revTPSS gives Ag3Cu3Sn2 in Pmm2 a theoretical energy gap of 0.00 eV.
Measurements on Pb2SnSe3 (alloy, Fm-3m) find a band gap of 0.1 eV (film, doped, 2 K, infrared Landau-level magneto-spectroscopy). r2SCAN gives Pb2SnSe3 in P-3m1 a theoretical energy gap of 0.27 eV.
HSE06 predicts that Ba2H6CoO6 in P21/c (ε_biax = +3.6% in the (010) plane) has a theoretical energy gap of 4.54 eV.
HSE06@PBE predicts that BeZn2S2Te in Imm2 has a theoretical energy gap of 2.10 eV.